compound; functional; computed lowest direct band-gap energy E_dir [eV]; observed
wurtzite CdTe; PBE0; 1.962; CdTe (P63mc): band gap 1.47 eV (film, UV-Vis absorption)